First-principles data

rock-salt lithium chloride, (110) surface plane, 5.4-Å-thick slab by rSCAN => electron affinity 1.44 eV
SnSeS (space group Imma), (110) surface plane, 13.3-Å-thick slab by r2SCAN meta-GGA => electron affinity 5.28 eV
GeSi3 (space group Pmn21), (100) surface, 7.8 Å film, hydrogen-capped by DFT-LDA => electron affinity 3.38 eV
wurtzite silicon carbide, (10$\bar{1}$0) surface plane, hydrogen-terminated film, 8.0 Å thick by PBE0@PBE => electron affinity 1.35 eV
BiSbSe$_{3}$, 2D sheet by HSE06@PBE => electron affinity 4.89 eV
ordered Cd$_{0.5}$Zn$_{0.5}$Se (space group P3m1), (11$\bar{2}$0) surface plane, 8.3-Å-thick slab by DFT (PBEsol) => electron affinity 4.08 eV
aluminum monosulfide (AlS), Cd replacing Al in a sheet, sublattice concentration 1/18 by DFT (PBEsol) (remark: doubtful) => electron affinity 5.69 eV
chromium(III) oxychloride (CrOCl) (space group Pmmn), 2D sheet, 3-layer stack by HSEsol => electron affinity 4.34 eV
ZnCdSeTe (space group R3m), (11$\bar{2}$0) surface plane, 6.6-Å-thick slab by WC => electron affinity 3.68 eV
Al2PSb (space group P3m1), (11-20) surface, 8.2 Å film by WC => electron affinity 3.77 eV
PbCdSSe (space group P3m1), (11-20) surface, 6.1 Å film by HSE06@PBE => electron affinity 3.53 eV
1T-hafnium diselenide (space group P$\bar{3}$m1), 2D sheet, 1 monolayer by LAK => electron affinity 4.82 eV
ordered In$_{0.5}$Ga$_{0.5}$P (space group P3m1), (11$\bar{2}$0) surface plane, 6.0-Å-thick slab by DFT-LDA => electron affinity 4.63 eV
zinc telluride (ZnTe), (10$\bar{1}$0)-cut slab, thickness ~11 Å, Se replacing the outermost Te atoms by PBE+D3 => electron affinity 3.60 eV
Pb$_{3}$MgI$_{8}$ (space group P2/m), 2D sheet, 1 monolayer by revPBE+D3(BJ) => electron affinity 3.12 eV
θ-Al2O3 (space group C2/m), (100) surface, 11.5 Å film by HSE06 hybrid DFT => electron affinity 2.10 eV [measured: Al2O3 (phase not stated): electron affinity 1.92 eV]
In$_{2}$O$_{2}$ClBr (space group Pmm2), 2D sheet, 1 monolayer by HSE06@PBE (remark: doubtful) => electron affinity 4.78 eV
AlB3N4, sheet by DFT (PBEsol) => electron affinity 1.51 eV
rutile magnesium fluoride, (110) surface plane, 9.8-Å-thick slab by DFT-LDA => electron affinity 3.31 eV
In$_{2}$NP (space group P3m1), (11$\bar{2}$0) surface plane, 7.8-Å-thick slab by r2SCAN meta-GGA => electron affinity 4.55 eV
alpha-magnesium chloride (space group R$\bar{3}$m), 2D sheet, 4-layer stack by r²SCAN+D4 => electron affinity 1.85 eV
1T-HfS2 (space group P-3m1), sheet, 1 layer by DFT-LDA => electron affinity 5.41 eV
MoSTe, 2D sheet by DFT (PBE) (remark: doubtful) => electron affinity 3.37 eV
wurtzite copper(I) chloride (space group P6$_{3}$mc), (11$\bar{2}$0) surface plane, 7.7-Å-thick slab by HSE06 hybrid DFT => electron affinity 3.18 eV
1T-PtSSe, 2D sheet, 1 monolayer by DFT-LDA (remark: doubtful) => electron affinity 5.08 eV
wurtzite ZnO (space group P63mc), (10-10) surface, 5.7 Å film by HSE06@PBE => electron affinity 4.44 eV [measured: electron affinity 4.6 eV ((10-10) face)]
ordered CdS$_{0.6}$Se$_{0.4}$ (space group R3m), (11$\bar{2}$0) surface plane, 8.4-Å-thick slab by DFT-LDA => electron affinity 4.63 eV
2H-aluminum phosphide, (11$\bar{2}$0) surface plane, 17.4-Å-thick slab by r2SCAN meta-GGA => electron affinity 3.71 eV
SnTiSr$_{2}$O$_{6}$ (space group I4/m), (100) surface plane, 5.6-Å-thick slab by PBE0 => electron affinity 1.66 eV
scandium phosphide (ScP) (space group P6$_{3}$/mmc), (11$\bar{2}$0) surface plane, 3.7-Å-thick slab by r2SCAN meta-GGA => electron affinity 4.27 eV
ordered Ge$_{0.5}$Si$_{0.5}$O$_{2}$ (space group C222$_{1}$), (110) surface plane, 5.0-Å-thick slab by DFT (PBEsol) => electron affinity 4.30 eV
Cd2SSe (space group R3m), (11-20) surface, 6.4 Å film by WC => electron affinity 4.25 eV